Calculated properties

orthorhombic C3 Nb1 Ti3 (space group Cmcm, orthorhombic) | HSE06 | cell volume per atom 11.5 Å3/atom
monoclinic C4 Ti2 V1 Zr1 (space group C2/m, monoclinic) | LDA | cell volume per atom 10.2 Å3/atom
trigonal Cu1 In1 O5 Sc2 (space group P3m1, trigonal), external pressure of 6 GPa | r2SCAN | cell volume per atom 11.6 Å3/atom
triclinic C22H18O2 (space group P-1, triclinic), external pressure of 1 GPa | rVV10 | cell volume per atom 8.5 Å3/atom; vs experimental value: C22H18O2 (P-1) at ambient pressure: volume = 9.35 Å³/atom (100 K, diffraction)
monoclinic Co4 Pd1 Pt1 (space group Cm, monoclinic) | EAM (force field) | cell volume per atom 12.4 Å3/atom
monoclinic Ni1 S1 Tl1 (space group C2/m, monoclinic) | HSE06 (remark: doubtful: it relaxed to a cell whose proportions differ from the given one's by over 8%) | cell volume per atom 22.1 Å3/atom
Ti5Al2C3 MAX phase | PET-OMAD-S (machine-learned potential) | cell volume per atom 12.9 Å3/atom
monoclinic ordered Pd2In0.5Ga2.5 (space group Cm, monoclinic) | SOGGA | cell volume per atom 16.4 Å3/atom